According to PBE0@PBE, Ge₅SiN₈ (I-4) has a calculated band gap of 4.28 eV. According to MACE-MPA-0 (machine-learned potential), Ca₂ZrTiO₆ (P4/mmm) (remark: without LO-TO splitting) has a highest phonon wavenumber at q = 0 (without LO–TO splitting) of 829 cm⁻¹. At the DFT-PBEsol level, SnSi₅Ge₆ (C2) shows an a of 12.61 Å, a lattice constant b of 5.643 Å, a cell length c of 7.982 Å, a density of 4.284 g/cm3, an average nearest-neighbor distance of 2.419 Å and a conventional unit cell angle β of 108.4 °. According to DFT (r2SCAN), TaMo2N3 (P-3m1) (at 9 GPa) has a mean atomic volume of 10.1 Å^3/atom. At the DFT-PBEsol level, WAg (Cmmm) (P = 2.5 GPa) shows a mean atomic volume of 15.9 Å^3/atom. According to DFT-PBEsol, InAlNSb (P3m1) (+3% shear strain between [11-20] and [1-100]) (remark: doubtful) has an average v_F of 4.188 10⁵ m/s and an E(ε) − E(0) of 0.506 meV per atom. According to MACE-MPA-0+D3(BJ) (machine-learned potential), In3ScO6 (R3) has an enthalpy of formation of -2.27 eV per atom. At the WC level, ScInGa2O6 (R3) (+1.5% biaxial strain in the (0001) plane, other dimensions held) shows a calculated minimum direct band gap of 2.608 eV. According to PBE+D3, α-sodium aluminate has a calculated minimum direct band gap of 5.033 eV. At the DFT-PBE level, RuGe (Pm-3m) shows a polycrystalline longitudinal sound velocity of 5.427 km/s, a shear sound speed (polycrystalline) of 2.579 km/s and a Debye temperature from elastic constants of 358.4 K. According to PBE0@PBE, Sr₂ZrSnO₆ (I4/m) has a calculated minimum direct band gap of 6.782 eV. According to PET-MAD-S 1.6 (machine-learned potential), CdHgS₂ (Pmn2₁) has a bulk elastic modulus of 57 GPa. According to PBE+U, Ca₂EuNi₆Zn₉ (P6/mmm) has an a of 9.084 Å and a cell length c of 4.054 Å. According to DFT (LDA), a two-dimensional structure of BiSbI₆ (ε = +2% along the shortest lattice translation, zero transverse strain) has an E(ε) − E(0) of 1.173 meV per atom and an in-plane uniaxial stress (+ tensile, − compressive) of 0.307 N/m. At the DFT-PBEsol level, Cd₂Sn₄S₃Se₃ (P2/m) (+1% (100) biaxial strain) shows a longest Se bond length in the first coordination shell of 2.988 Å and an ε_⊥ (normal to the (100) plane) of -1.049 %. According to WC, sulvanite (Cu₃VS₄) has a calculated minimum direct band gap of 1.409 eV. At the revPBE level, Cu₂SSe (P3m1) (-3% (100) biaxial strain) shows a mean density of states in a window of roughly ±0.4 eV centred on E_F of 0.340 states/eV per atom. According to DFT-PBE, Hf₂TiO₆ (Immm) has an enthalpy of formation of -3.22 eV per atom. According to DFT-PBEsol, a two-dimensional structure of InGaS₂ has a lowest Γ-point phonon frequency excluding acoustic modes (imaginary reported as negative) of 54.53 cm⁻¹. At the DFT-PBEsol level, GeZn2PSb (P4mm) (at 1.5 GPa) shows a mean density of states in a window of roughly ±0.2 eV centred on E_F of 0.335 states/eV per atom. According to PET-OMat-S (machine-learned potential), MnFeCo₃Pt₃ (P4mm) has a mean atomic volume of 13.1 Å^3/atom. According to DFT-PBE, GaInAsSb (Pmm2) (+1% uniaxial strain parallel to [010]) has a mean atomic volume of 30.0 Å^3/atom. According to DFT (LDA), SnGe10Si (Pm) (+1.5% shear strain between [001] and [010]) has a mean density of states in a window of roughly ±0.4 eV centred on E_F of 0.058 states/eV per atom, an E(ε) − E(0) of 0.683 meV per atom and a σ_shear of 0.638 GPa. According to rVV10, Sr₂TiSnO₆ (Fm-3m) (remark: doubtful) has an electron effective mass m* of 3.26 mₑ. According to PET-OMAD-S (machine-learned potential), H2TiWO6 (R3) has a lowest Γ-point phonon frequency excluding acoustic modes (imaginary reported as negative) of -1410 cm⁻¹. At the DFT-PBEsol level, TaMo₂WAs₆ (Cm) (-1.5% uniaxial strain parallel to [010]) shows a mean density of states in a window of roughly ±0.2 eV centred on E_F of 0.465 states/eV per atom, an E(ε) − E(0) of 1.067 meV per atom and a uniaxial stress σ (positive in tension) of -1.403 GPa. At the PET-MAD-S 1.6 (machine-learned potential) level, RbAu₄In₂ (I4/mcm) (-0.8% uniaxial strain parallel to [001]) shows a mean atomic volume of 24.0 Å^3/atom. When unstrained RbAu4In2 (I4/mcm) is measured, the volume is 23.06 Å³/atom (293 K, diffraction). According to DFT-PBE, WSiO₄ (P-42₁m) has a mean atomic volume of 9.6 Å^3/atom. According to SevenNet-l3i5 (machine-learned potential), YGe2NbO8 (I-4) (-2% uniaxial strain along [100]) has an E(ε) − E(0) of 3.080 meV per atom and a uniaxial stress σ (positive in tension) of -4.377 GPa. At the LAK level, Ge₅Si (P3m1) shows a mean atomic volume of 23.5 Å^3/atom. According to DFT-PBEsol, LiCuGa2Se4 (I-4) has an enthalpy of formation of -0.67 eV per atom. At the DFT-PBEsol level, RbH (Fm-3m) (on the lattice of KH) (remark: without LO-TO splitting) shows a highest phonon wavenumber at q = 0 (without LO–TO splitting) of 586 cm⁻¹.